Computed values

Within PBE+D4, CdZnO2 (space group P3m1) is found to have a volume of 14.3 Å³/atom. Within LAK, hexagonal ordered Hf0.5Zr0.5N (space group P-6m2) is found to have a volume of 12.1 Å³/atom. tetragonal AlScGa2O6 (space group P4/mmm) was studied in PBEsol, where its volume equals 11.4 Å³/atom. Within PBE, cubic ordered Mo3Al0.5In0.5 (space group Pm-3) is found to have a volume of 16.1 Å³/atom. Within r²SCAN, rock salt yttrium bismuthide is found to have a volume of 31.6 Å³/atom. WRe3B8 (space group Imm2) (-1.2% biaxial strain in the (001) plane) was studied in PBEsol, where its volume equals 8.9 Å³/atom. Within PBEsol+D3(BJ), cubic gallium antimonide is found to have a volume of 27.5 Å³/atom. Within SevenNet-0 (machine-learned potential), zinc blende Sn0.5Ge0.5 is found to have a volume of 30.0 Å³/atom. Ti4ZnSiC2 (space group P-6m2) was studied in PBE, where its volume equals 13.4 Å³/atom. tetragonal ordered Rb2K0.5Na0.5AuO (space group P4/mmm) (-3% biaxial strain in the (001) plane) was studied in PBEsol, where its volume equals 28.2 Å³/atom. Within PBEsol, cubic Ni3Ta (space group Fm-3m) is found to have a volume of 12.1 Å³/atom. In the lab, Ni3Ta (Pmmn) shows a volume of 12.22 Å³/atom (diffraction). Within PET-OMat-S (machine-learned potential), CsCd13 (space group Fm-3c) is found to have a volume of 25.4 Å³/atom. tetragonal bismuth (space group P4/nmm) (at 0.5 GPa) was studied in optB88-vdW, where its volume equals 34.7 Å³/atom. Experimentally, Bi (R-3m) at ambient pressure has a volume of 34.99 Å³/atom (4 K, diffraction). Within PET-MAD-S 1.6 (machine-learned potential), trigonal Al3BN4 (space group P3m1) is found to have a volume of 9.3 Å³/atom. tetragonal IrSrBaO4 (space group I4mm) (-3% biaxial strain in the (001) plane) was studied in PBEsol, where its volume equals 13.8 Å³/atom. monoclinic Au3PtZrLu (space group Cm) was studied in PET-MAD-S 1.6 (machine-learned potential), where its volume equals 19.0 Å³/atom. Within PBE+U, monoclinic Cu2MnF6 (space group P21/c) is found to have a volume of 12.5 Å³/atom. Within PBE, tetragonal ordered Ge0.5Si0.5O2 (space group I-4) is found to have a volume of 15.7 Å³/atom. Within PBEsol, L12 NiFe3 (space group Pm-3m) is found to have a volume of 10.5 Å³/atom. Within SevenNet-l3i5 (machine-learned potential), monoclinic ordered In0.6Ga0.4As0.4Sb0.6 (space group Cm) (+0.75% uniaxial strain along [100]) is found to have a volume of 31.1 Å³/atom. hexagonal Au3PtGdB (space group P6/mmm) was studied in PBE+U, where its volume equals 18.0 Å³/atom. Within r²SCAN+rVV10, trigonal Bi5AsSe3Te3 (space group P3m1) is found to have a volume of 31.0 Å³/atom. Within rev-vdW-DF2, alpha-MnS (space group Fm-3m) (-1.2% biaxial strain in the (001) plane) (remark: not the ground state) is found to have a volume of 15.5 Å³/atom. As measured, unstrained MnS (Fm-3m) has a volume of 17.82 Å³/atom (diffraction). Within PBE, cubic ordered Cs0.75Rb0.25 (space group Fm-3m) (+1% biaxial strain in the (111) plane) is found to have a volume of 110.2 Å³/atom.